[LDA] Mg₂Ti₃SnO₁₀ (Cm): theoretical band gap = 2.9 eV
[PBEsol] WMoB₄ (R3m), S_{B} defect (site 2 of 4), substitution level 1/16 (remark: doubtful: it includes the strain energy of another functional's geometry): ΔE_sub = 2.3 eV
[PET-OMat-S+D3(BJ) (machine-learned potential)] silicon(IV) sulfide(001) surface (Pa3̄), t_film = 5.7 Å (remark: doubtful: the cells may differ in a second way, such as a distortion that only some of them made, so their differences needn't come from the stated change): surface energy σ = -0.2 J m⁻²
[MACE-MPA-0 (machine-learned potential)] ZrTiN₂ (R3̄m), W_{Ti} defect, substitution level 1/7: ΔE_sub = 2.9 eV
[LAK] rock-salt niobium(IV) carbide (Fm3̄m): DOS within ~0.4 eV of EF = 0.367 states/eV per atom
[PBE+D3(BJ)] GaAlAsSb (P3m1): theoretical band gap = 0.0 eV
[PET-MAD-S 1.6 (machine-learned potential)] Ga (Cmce): volume per atom = 19 Å³/atom [lab value: volume 19.59 Å³/atom (diffraction)]
[PBEsol] W₂Re(001) surface (Fmmm), t_film = 13.2 Å: theoretical band gap = 0.0 eV
[PBEsol] orthorhombic CoTe2 (Pnnm), (001) surface, 9.8 Å film: DOS within ~0.2 eV of EF = 0.643 states/eV per atom, largest local spin magnetic moment μ_spin = 0.007 Bohr magnetons
[PBE] InAl3O6 (Cm): volume per atom = 11 Å³/atom
[PBE] Ta₂NbC₃ (P3̄m1): DOS within ~0.4 eV of EF = 0.319 states/eV per atom
[HSE06@PBE] K₂PtH₄(100) surface (I4/mmm), t_film = 11.3 Å: electron affinity χ = 2.1 eV
[HSE06] CdHgSSe(112̄0) surface (P3m1), t_film = 8.4 Å: electron affinity χ = 4.1 eV
[PBE] Cd5Se2Te3 (I-4m2): a-axis lattice constant = 4.574 Å, lattice constant c = 32.08 Å
[PET-OMat-S (machine-learned potential)] GaAlTe₂, neutral Ga_{Te} defect (next to 3 Ga) in a sheet, biaxial strain ε∥ = -0.8%, cell size 36 atoms, pure-element references: defect formation energy = 2.1 eV
[LDA] MnNi₂Al(110) surface (Fm3̄m), t_film = 6.1 Å: theoretical band gap = 0.0 eV